Simulation summary

With HSE06, we obtain for the (0001) surface of Ca3N2 (R-3c) (ending in N over 3 Ca, from the bulk band edges) an ionization potential of 2.57 eV.
Calculations on the monoclinic BaNi(SO4)2 (100) surface (C2/m) (terminated by O over O and S, from the bulk band edges) with r2SCAN+U yield an ionization potential of 8.08 eV.
Calculations on the rhombohedral Gd3YO6 (14-50) surface (R-3) (terminated by O (out of GdO) over O, Gd (out of GdO) and Gd4Y2O8, from the bulk band edges) with HSE06 yield an ionization potential of 6.12 eV.
With r2SCAN, we obtain for a (10-10)-oriented surface of rhombohedral BaCN2 (barium carbodiimide) (R-3c) (terminated by N over Ba, from the bulk band edges) an ionization potential of 4.26 eV.
With HSE06, we obtain for the orthorhombic MgSn2O3 (101) surface (Pnma) (terminated by Sn (out of SnO) over O (out of Sn2O), Sn, O, Mg, O, 2 Sn (out of Sn2O), O (out of SnO) and O, from the bulk band edges) an ionization potential of 5.13 eV.
Calculations on the monoclinic CoMn(PO4)2 (10-1) surface (P21/m) (terminated by 2 O over O, from the bulk band edges) with HSE06 yield an ionization potential of 8.83 eV.
Calculations on the orthorhombic Sr2ZnF6 (112) surface (Cmce) (terminated by F (out of SrF2) over F and Sr, from the bulk band edges) with r2SCAN yield an ionization potential of 7.18 eV.
Calculations on the trigonal SrMg2P2 (10-12) surface (P-3m1) (terminated by a half-occupied layer of Sr over Mg, from the bulk band edges) with r2SCAN yield an ionization potential of 3.48 eV.
With HSE06, we obtain for the (100) surface of CdZn4Se4S (Imm2) (ending in CdZn4Se4S over CdZn4Se4S, from the bulk band edges) an ionization potential of 6.35 eV.
Calculations on the 3R β-cuprous thiocyanate (10-10) surface (terminated by CuSCN over CuSCN, from the bulk band edges) with r2SCAN yield an ionization potential of 5.00 eV. As measured, CuSCN (3-layer polytype, R3m) has an ionisation energy of 5.72 eV (film, nanostructure, synchrotron photoemission).
With r2SCAN, we obtain for the (001) surface of scheelite-type SrMoO4 (I41/a) (ending in 2 O over SrMo, from the bulk band edges) an ionization potential of 7.50 eV.
Calculations on the orthorhombic Ba(NO3)Cl (101) surface (Pnma) (terminated by Cl over Ba, from the bulk band edges) with HSE06 yield an ionization potential of 8.25 eV.
Calculations on the (101) surface of Al2BiAs (I-42d) (ending in half a plane of Bi over Al, from the bulk band edges) with r2SCAN+rVV10 yield an ionization potential of 4.77 eV.
Calculations on the (001) surface of Ga4SnSb2Se (I-42m) (ending in half a plane of Ga over SnSe, from the bulk band edges) with r2SCAN+rVV10 yield an ionization potential of 4.50 eV.
Calculations on a (010)-oriented surface of spurrite (Ca5Si2O8(CO3)) (terminated by a half-occupied layer of Ca4O2 over CaO2, CaO4, O2C, SiO, Ca2Si2O2, SiO, O2C, CaO4, CaO2, Ca4O2 and CaO2, from the bulk band edges) with HSE06 yield an ionization potential of 5.83 eV.
Calculations on the tetragonal ErZnAsO (001) surface (P4/nmm) (terminated by a half-occupied layer of Zn over As, from the bulk band edges) with r2SCAN (remark: 4f levels left out) yield an ionization potential of 4.83 eV.